crystal  space group  case  functional  remark  result  observed
TlHBr$_2$(100) slab  I4/mcm  film thickness 14.7 Å  DFT-LDA  -  ionization energy 6.38 eV  -
ordered Hf$_{0.5}$Zr$_{0.5}$Cr$_2$  F$\bar{4}$3m  $\mathrm{Ti_{Hf}}$, 1 of 4 replaced  r2SCAN meta-GGA  -  cell parameter a 7.054 Å; average distance from the impurity site to the 16 nearest atoms 2.941 Å; per-atom volume change ΔV/V$_0$ -1.128 %  -
Au$_2$AgIn$_2$(100) slab  Pmmn  film thickness 9.2 Å  DFT (PBEsol)  -  nearest-neighbor distance averaged over all atoms 2.773 Å; film thickness t from the outermost nuclear positions 7.143 Å; separation of the closest pair of atoms 2.729 Å  -
ordered Bi$_2$Se$_{0.25}$S$_{1.25}$Te$_{1.5}$  Pm  -  PET-MAD-S 1.6+D3(BJ) (machine-learned potential)  -  bulk modulus 25 GPa  -
ordered GaTe$_{0.5}$Se$_{0.5}$  P$\bar{1}$  -  HSE06+D3(BJ)  -  theoretical largest E$_g$ near the Fermi energy 1.117 eV; theoretical ε(lowest unoccupied) − ε(highest occupied) 1.117 eV  GaTe0.5Se0.5 (alloy, monoclinic, C2/m): band gap 1.8 eV (nanostructure, photoluminescence)
Sr$_2$Pd(100) slab  I4/mcm  film thickness 3.7 Å  HISS  -  theoretical energy gap 0.00 eV  -
Ba$_3$BiO  R$\bar{3}$m  -  r2SCAN meta-GGA  -  volume per atom 32.3 Å³ per atom  -
Mg$_2$Pt  I4/mcm  -  rMS-RPBEl  doubtful  density of electronic states g(E) within roughly 0.2 eV on either side of the Fermi level 0.186 states/eV per atom  -
TaNi$_2$Ga  Fm$\bar{3}$m  -  r2SCAN meta-GGA  -  E$_f$ -0.37 eV atom⁻¹  -
CaLa$_2$HfO$_6$  P2$_1$/c  -  SevenNet-l3i5 (machine-learned potential)  -  softest optical mode frequency at q = 0 (negative if unstable) 63.94 1/cm  -
BiRu3O6  R3  Pb substituting for Ru (site 2 of 3), 1 in 9  DFT (PBEsol)  -  energy of substitution -0.14 eV  -
SnO  Pca2$_1$  freestanding sheet, 1 ML  r2SCAN+SOC  -  hole eff. mass (directional harmonic avg.) 0.932 m0  -